| formula | space group | case | functional | result | experiment |
|---|---|---|---|---|---|
| LaAgAl | Pnma | - | r²SCAN | atomic volume 24 Å³ per atom | - |
| CdY2O4 | Fd-3m, no. 227 | - | r²SCAN | formation energy from the elements -3.0 eV/atom | - |
| HfNa3F7 | Cm, no. 8 | - | HSE | calculated min. direct gap 8.54 eV; density ρ 4.10 g/cc; decomposition energy ΔE_d (compound minus competing phases) 11 meV per atom | - |
| Ca3Na2Sb4 | P21/c, no. 14 | - | r2SCAN+rVV10 | density ρ 4.17 g/cc; cohesive energy per atom 3.12 eV/atom | - |
| PtHf | Pnma, no. 62 | - | r²SCAN | atomic volume 19 Å³ per atom | PtHf (Pm-3m): volume 16.85 Å³/atom (diffraction) |
| hollandite-type V4KO8 | - | double counting: following, kelvin: 600 | PBEsol+DMFT at 600 K, paramagnetic | calculated paramagnetic-phase band gap from dynamical mean-field theory 0.0 eV; DMFT mass enhancement 1/Z 3.1; Sommerfeld parameter γ per f.u. in dynamical mean-field theory (DMFT) 114.8 mJ/(mol K²); largest dynamically screened local magnetic moment along a single axis in the paramagnetic phase (DMFT) 1.1 Bohr magnetons; largest equal-time local moment along one axis in DMFT 1.68 Bohr magnetons | - |
| trigonal Bi2Cs3Br9 | - | - | HSE06 with spin-orbit coupling | ΔE_g (smallest vertical gap minus band gap, HSE06 with SOC) 0.17 eV; spin–orbit lowering of the HSE06 gap E_g 0.89 eV | - |
| GaCa6N5 | P63/mcm, no. 193 | - | r2SCANh | calculated band-gap energy 1.6 eV | - |
| Pb8NaCs3O18 | P63/mmc, no. 194 | - | r2SCAN+rVV10 | atomic volume 21 Å³ per atom | - |
| VNaI3 | R3c, no. 161 | - | r2SCAN+U+rVV10 | atomic volume 33 Å³ per atom | - |
| Fe4NiP | C2/m | - | r²SCAN | net magnetic moment μ 1.8 μ_B/atom | - |
| Sn2CsO3F3 | F-43m, no. 216 | - | r²SCAN | density ρ 5.22 g/cc; decomposition energy ΔE_d (compound minus competing phases) 137 meV per atom; cohesive energy per atom 4.35 eV/atom | - |
| Co5Ca3O10 | Cm, no. 8 | - | r2SCAN+U | density ρ 5.00 g/cc; decomposition energy ΔE_d (compound minus competing phases) 126 meV per atom | - |
| Co4LuB4 | P42212, no. 94 | - | r²SCAN | formation energy from the elements -0.4 eV/atom | - |
| InZnLa | P63mc, no. 186 | - | r²SCAN | formation energy from the elements -0.6 eV/atom | - |
| Ru2KSi2 | I4/mmm, no. 139 | - | GGA-PBE | net magnetic moment μ 0.0 μ_B/atom | - |